According to HSE06@PBE, WMoO<sub>6</sub> (P4/n) (-2.25% axial strain along [100] at fixed cross-section) has a calculated band gap of 2.45 eV. According to DFT (LDA), AuAl (P4/mmm) (using the AuIn cell parameters) has a calculated band gap of 0.00 eV. Measurements on unstrained AuAl (monoclinic B31, P21/m) find a band gap of 0 eV (metallic, no gap). According to GW (G0W0 from PBE), SrPbTi<sub>2</sub>O<sub>6</sub> (Pmm2) (using the BaPbTi<sub>2</sub>O<sub>6</sub> cell parameters) has a calculated band gap of 3.65 eV. When Pb0.5Sr0.5TiO3 (alloy) is measured, the optical gap is 3.55 eV (film). According to LAK, Cd2HfSnO6 (C2/m) has a calculated band gap of 2.66 eV. At the DFT-PBEsol level, RuNiAl<sub>4</sub> (I4/mmm) shows a calculated band gap of 0.00 eV. At the GFN1-xTB (tight binding) level, rock-salt AgCl (Fm-3m) (+1.6% uniaxial strain along [001], other dimensions held) shows a calculated band gap of 1.84 eV. In experiments on unstrained AgCl (Fm-3m), the band gap is 3.2 eV (298 K). At the DFT-HSE06 level, Pb<sub>2</sub>SSe (P4/nmm) shows a calculated band gap of 0.73 eV. Experiment gives PbS0.5Se0.5 (alloy, Fm-3m) a band gap of 0.33 eV (300 K). At the TPSS level, LiCuB2Si2 (P-3m1) shows a calculated band gap of 0.00 eV.